DFT results

CaIn2As2 [R-3m] / PBEsol (remark: without LO-TO splitting) / top zone-centre optical mode 207 cm^-1
tetragonal intermetallic Ti4Fe [I4/m], at p = 6 GPa / HSE06 (remark: without LO-TO splitting) / top zone-centre optical mode 323 cm^-1
orthorhombic intermetallic ZnAl3 [Cmmm] / MACE-MPA-0 (machine-learned potential) (remark: without LO-TO splitting) / top zone-centre optical mode 276 cm^-1
gray tin (Sn) / PBEsol (remark: without LO-TO splitting) / top zone-centre optical mode 181 cm^-1 [expt.: Sn (alpha-Sn, diamond structure, Fd-3m): highest zone-centre phonon = 197 cm⁻¹ (film, Raman spectroscopy)]